Task: estimate the r2SCAN+SOC result for a neutral Pd vacancy (site 3 of 5) in Pd12AuSn3 in P4/mmm (32-atom cell).
Answer: density of states within about 0.4 eV of the Fermi level 0.635 states/eV per atom

Q: What does r2SCAN meta-GGA give for a sheet of gamma-H4NBr in P4/nmm, no. 129 (2 layers)?
A: The ionization potential is 7.5 eV.

Task: estimate the DFT (PBEsol) result for a neutral O vacancy (site 2 of 2) in NaCoNi2O6 in C2/m (30-atom cell, from the pure elements).
Answer: defect formation energy 2.2 eV

Q: What does vdW-DF3-opt1 give for the (100) surface of RhGeO4 in Cmmm, no. 65 (12.6 Å film)?
A: The density of states within about 0.2 eV of the Fermi level is 0.549 states/eV per atom.

Q: What does PBEsol+D3 give for the (11-20) surface of Lu2O2Se (lutetium oxyselenide) in P-3m1, no. 164 (7.4 Å film) (remark: doubtful: it includes the strain energy of another functional's geometry)?
A: The surface energy is 1.5 J/m².

Task: estimate the DFT (PBEsol) result for U3Ga5 in Cmmm, no. 65.
Answer: energy of formation -0.2 eV per atom

Q: What does HSE06 hybrid DFT give for the (100) surface of AgCuHgSiS4 in I-4, no. 82 (11.0 Å film) (remark: doubtful)?
A: The work function is 5.8 eV.

Q: What does HSE06 hybrid DFT give for a (11-20) film of PtFeO2 (about 8 Å thick (on the ordered crystal's own axes), with Ni for the outermost Fe) (remark: doubtful: the cells may be in different spin or electronic states, so their differences needn't come from the stated change)?
A: The work function is 4.4 eV.

Task: estimate the HSE06 hybrid DFT result for Li at the Al position (Li(Al)) in CsCl-type ruthenium monoaluminide (1 in 16).
Answer: density of states within about 0.4 eV of the Fermi level 0.644 states/eV per atom

Task: estimate the r2SCAN meta-GGA result for Cr at the Nb position (Cr(Nb)) in NbPt2 in Immm, no. 71 (1 in 9) (remark: doubtful).
Answer: net spin moment of the cell 1.951 μB

Q: What does HSE06 hybrid DFT give for a neutral vacant Se site (Va(Se)) in HgZn3S3Se in R3m, no. 160 (32-atom cell)?
A: The mean outward shift of the defect site's first shell of neighbours is -0.220 Å and the largest shift of a host atom is 1.767 Å.

Task: estimate the DD-RSH-CAM result for a neutral H interstitial in CsAcSSe in R3m (28-atom cell).
Answer: calculated widest gap near the Fermi level 2.505 eV, calculated gap between filled and empty levels 2.505 eV and largest spin moment on one atom 0.208 μB

Q: What does r2SCANh give for Sc substituting for V in wolframite-type InVO4 in P2/c (1 in 4)?
A: The calculated widest gap near the Fermi level is 2.457 eV, the calculated gap between filled and empty levels is 2.457 eV, the net spin moment of the cell is 2 μB and the largest spin moment on one atom is 0.577 μB.

Task: estimate the optB86b-vdW+U+SOC result for a (0001) film of Y4Ru2Ag (about 8 Å thick (on the ordered crystal's own axes)).
Answer: density of states within about 0.2 eV of the Fermi level 0.570 states/eV per atom

Measurements on MnCoGe (P63/mmc) find an ordered moment of 2.4 μB (hexagonal Ni2In-type, for Mn, NMR).
Q: What does HISS give for MnCoGe in P63/mmc, no. 194?
A: The density of states within about 0.2 eV of the Fermi level is 0.214 states/eV per atom, the spin polarisation near the Fermi level is -6.47 % and the largest spin moment on one atom is 3.893 μB.

Task: estimate the PET-OMat-S (machine-learned potential) result for the (11-20) surface of Hf3VAl2C2 in P3m1, no. 156 (6.3 Å film).
Answer: surface energy 2.1 J/m²